DFT results

Crystal & Symmetry & Case & experiment & Functional & Remark & Volume [A^3/atom] \\
\hline
Co1 Mo1 W1 & #156 & - & - & EAM (force field) & - & 15 \\
Al6 Co1 Cu1 Pt4 & #139 & -1% biaxial strain in the (001) plane & - & PET-OMAD-S (machine-learned potential) & - & 14 \\
Cu2LaYS4 & I-4m2 & - & - & HSE & - & 21 \\
YTiPt6 & P4/mmm & - & - & GGA-PBEsol & - & 16 \\
MgZn2O3 & P-3m1 & -0.8% biaxial strain in the (0001) plane & - & WC & - & 9 \\
Cd1 Ge3 Se2 Te2 & #160 & - & - & SevenNet-0 (machine-learned potential) & - & 26 \\
Co1 Ta1 & #221 & -1% biaxial strain in the (001) plane & - & DFT-LDA & not the ground state; doubtful & 13 \\
Ni1 Ru2 Sn1 & #123 & - & - & GGA-PBEsol & - & 14 \\
S1 Sb2 Te2 & #10 & +1% uniaxial strain along [010] & - & r²SCAN+D3(BJ) & - & 30 \\
K1 O4 Se1 & #2 & - & - & r²SCAN & - & 17 \\
ScAsTe & P4/nmm & - & - & DFT-LDA & - & 21 \\
SmAsSe & P4/nmm & - & - & GGA-PBEsol & - & 22 \\
Sr2Ca2MgCdP4 & Cm & +1% uniaxial strain along [100] & - & GGA-PBEsol & - & 24 \\
Ca6 I6 O2 S1 & #162 & - & - & SevenNet-l3i5+D3(BJ) (machine-learned potential) & - & 28 \\
Ge1 Ni4 Si3 Zr3 & #44 & -3% biaxial strain in the (001) plane & - & MACE-MPA-0 (machine-learned potential) & - & 14 \\
naquite (FeSi) & - & -3% biaxial strain in the (110) plane & - & r²SCAN & - & 10 \\
C$_{18}$H$_{14}$O$_{2}$Te$_{2}$ & #2 & - & - & rVV10 & - & 12 \\
Hf2 Mo1 N2 V1 & #38 & - & - & PET-OMat-S (machine-learned potential) & - & 13 \\
CeAu2Sn2 & I4/mmm & - & - & r²SCAN & - & 24 \\
EuCo4As3 & P4/mmm & - & - & GGA-PBEsol & - & 15 \\
Cd3 S4 Zn1 & #166 & at 4 GPa & - & r²SCAN & - & 18 \\
C8 Cr1 Ta4 W1 Zr2 & #2 & +3% biaxial strain in the (001) plane & - & HSE & - & 12 \\
Ba2 Ca1 O9 Sc1 Ti2 & #164 & - & - & r²SCAN & - & 13 \\
α-Li$_{3}$N & - & +2.4% biaxial strain in the (0001) plane & unstrained Li3N (P6/mmm): volume = 11.36 Å³/atom (diffraction) & PET-OMat-S (machine-learned potential) & - & 12 \\
Ir7 Pt1 & #42 & - & - & r²SCAN & - & 14 \\
Mg3 Se2 Sn3 Te4 & #12 & +2% uniaxial strain along [001] & - & HSE & - & 28 \\
La1 Lu1 Mg1 O4 & #39 & at 6 GPa & - & GGA-PBEsol & - & 12 \\
Os1 Sn2 & #69 & - & - & GGA-PBEsol & - & 19 \\
Fe6 Ni7 Pt1 & #123 & - & - & GGA-PBEsol & - & 11 \\
Cd1 Hf1 O6 Zn3 & #160 & - & - & GGA-PBEsol & - & 13 \\
Co2 Nb1 Ni1 Si5 & #156 & +1.5% uniaxial strain along [1-100] & - & r²SCAN & - & 14 \\
Al1 B2 In1 P4 & #156 & - & - & GGA-PBEsol & - & 17 \\